Calculated properties

According to EAM (force field), Pd (space group Fm-3m) has a bulk modulus of 195 GPa. Experimentally, it has a bulk modulus of 180.8 GPa (298 K, isothermal).

At the DFT (PBEsol) level, half-Heusler AgMgSb shows a volume of 22.6 Å³ per atom. Measurements on AgMgSb (I-4c2) find a volume of 22.27 Å³/atom (diffraction).

At the DFT (PBEsol) level, 3C-SiC (space group F-43m) (+2% biaxial strain in the (110) plane) shows a Poisson's ratio (Hill average) of 0.145, a longitudinal speed of sound in a polycrystal of 11.80 km/s, a transverse speed of sound in a polycrystal of 7.601 km/s and an elastic Debye temperature of 1128 K. In experiments on unstrained SiC (3C (β), F-43m), the Poisson's ratio is 0.14. In experiments on unstrained SiC (3C, F-43m), the Debye temperature is 1200 K. In experiments on unstrained SiC (cubic, F-43m), the longitudinal speed of sound is 11.2 km/s. In experiments on unstrained SiC (phase not stated), the transverse speed of sound is 7.54 km/s (ceramic, armour-grade tile, density 3.152 g/cm3, ultrasonic).

According to PBE+SOC, WC-type CTa has a density of states within about 0.2 eV of the Fermi level of 0.797 states/eV per atom and a mean Fermi velocity of 3.714 10⁵ m/s.

According to r2SCAN meta-GGA, bcc Li (relaxed from bcc) has a density of states within about 0.4 eV of the Fermi level of 0.450 states/eV per atom.

At the DFT (PBEsol) level, omega-phase Ti ((0001) biaxial strain, ε$_∥$ = -1.5%, ε$_⊥$ = 0) shows a resistivity at 300 K of 42.0 μΩ cm. When unstrained Ti (P63/mmc) is measured, the resistivity is 43 μΩ cm (295 K, bulk pure metal).

At the DFT (PBEsol) level, Cu (space group Fm-3m, No. 225) ((001) biaxial strain, ε = +0.75%) shows a volume of 11.3 Å³ per atom. Experimentally, unstrained Cu (Fm-3m) has a volume of 11.79 Å³/atom (293 K, diffraction).

At the DFT (PBEsol) level, purple plague (Al$_2$Au) shows a volume of 18.0 Å³ per atom. In the lab, it shows a volume of 18.00 Å³/atom (diffraction).

At the optB86b-vdW level, tetragonal GeO$_2$ ((001) biaxial strain, ε = +1.5%) shows a volume of 9.7 Å³ per atom. Measurements on unstrained GeO2 (P42/mnm) find a volume of 9.22 Å³/atom (diffraction).

At the DFT (PBEsol) level, As$_3$Ga$_4$P (space group P-43m, No. 215) shows a bulk modulus of 73 GPa.

At the PET-OMat-S (machine-learned potential) level, CaGeLi$_2$O$_4$ (space group I-42m, No. 121) ((001) biaxial strain, ε = +1.5%) shows an energy relative to the unstrained cell of 1.791 meV/atom and a mean in-plane stress, positive in tension of 1.875 GPa.

At the DFT (PBEsol) level, B1 BeO shows a volume of 5.9 Å³ per atom. Measurements on BeO (P63mc) find a volume of 6.90 Å³/atom (diffraction).

At the PET-OMAD-S (machine-learned potential) level, the beryllium mercury zinc telluride BeHgZnTe$_3$ (space group P3m1, No. 156) shows a lowest optical phonon at the zone centre (negative if imaginary) of 18.11 cm⁻¹.

According to optB88-vdW, intermetallic CuMgPdSn (space group F-43m, No. 216) has a density of states within about 0.2 eV of the Fermi level of 0.255 states/eV per atom and a mean Fermi velocity of 10.89 10⁵ m/s.

At the r2SCAN meta-GGA level, intermetallic WTa$_2$Pt (space group P4/mmm, No. 123) (remark: without LO-TO splitting) shows a highest zone-center phonon frequency of 189 cm⁻¹.

According to DFT (PBE), GaAl2N2As (space group I-4m2) has a theoretical band gap of 0.00 eV.

At the PET-OMAD-S (machine-learned potential) level, intermetallic MgPt (space group P-6m2, No. 187) shows a shear modulus (Hill average) of 26.49 GPa, a Young's modulus (Hill average) of 74.02 GPa, an elastic constant C11 of 128.4 GPa, an elastic constant C12 of 102.3 GPa, an elastic constant C13 of 115.0 GPa and an elastic constant C33 of 201.8 GPa.

According to DFT (PBEsol), cubic NZr has a volume of 11.8 Å³ per atom. In the lab, it shows a volume of 11.99 Å³/atom (diffraction).

At the PET-OMAD-S (machine-learned potential) level, La4As3P (space group Pm-3m) shows a bulk modulus of 84 GPa.

At the r2SCAN meta-GGA level, the sodium arsenide NaAs$_3$ (space group R-3m, No. 166) shows a lowest optical phonon at the zone centre (negative if imaginary) of -32.49 cm⁻¹.

At the DFT (PBEsol) level, L12 AgPt$_3$ (space group Pm-3m, No. 221) (remark: doubtful) shows a shear modulus (Hill average) of 74.86 GPa, a Poisson's ratio (Hill average) of 0.359, a longitudinal speed of sound in a polycrystal of 4.254 km/s, a transverse speed of sound in a polycrystal of 1.993 km/s and an elastic Debye temperature of 269.3 K.

At the DFT (PBEsol) level, intermetallic CaMg$_2$Bi$_2$ (space group P-3m1, No. 164) shows a hole mass (harmonic mean over directions) of 0.092 m_e. When it is measured, the hole mass is 0.46 m_e (single crystal, density-of-states mass from room-temperature Seebeck and Hall data).

According to MACE-MPA-0 (machine-learned potential), intermetallic Ru$_4$TiAl$_3$ (space group Im-3m, No. 229) has a transverse speed of sound in a polycrystal of 3.793 km/s and an elastic Debye temperature of 520.9 K.

At the TPSS level, cooperite (PtS) (under 2.5 GPa pressure) shows a volume of 18.6 Å³ per atom. When PtS (P42/mmc) at ambient pressure is measured, the volume is 18.36 Å³/atom (diffraction).

According to PET-OMAD-S (machine-learned potential), YZn (space group R-3m) has a volume of 21.8 Å³ per atom. When YZn (Pm-3m) is measured, the volume is 22.90 Å³/atom (diffraction).

At the DFT-LDA level, cubic SrF2 (space group Fm-3m) shows a lowest optical phonon at the zone centre (negative if imaginary) of 244.7 cm⁻¹.

At the DFT-LDA level, zincblende BeS shows a volume of 13.9 Å³ per atom.

At the revPBE+D3(BJ) level, B1 MgSe shows a theoretical band gap of 2.03 eV. Experimentally, MgSe (zincblende, F-43m) has a band gap of 4.0 eV.

According to DFT (PBEsol), SrGaSnH (space group P3m1) (+1.6% biaxial strain in the (0001) plane) has a volume of 21.7 Å³ per atom. Experimentally, unstrained SrGaSnH (P3m1) has a volume of 22.59 Å³/atom (diffraction).

According to WC, L11 CuNi (space group R-3m, No. 166) has a density of states within about 0.2 eV of the Fermi level of 0.869 states/eV per atom and a mean Fermi velocity of 3.443 10⁵ m/s.

At the MACE-MPA-0 (machine-learned potential) level, AsBGaSb (space group R3m, No. 160) ((0001) biaxial strain, ε = +2.4%) shows an energy relative to the unstrained cell of 10.67 meV/atom and a mean in-plane stress, positive in tension of 3.255 GPa.

According to DFT-LDA, Al$_2$AsInP$_2$ (space group I-4m2, No. 119) has a hole mass (harmonic mean over directions) of 0.247 m_e.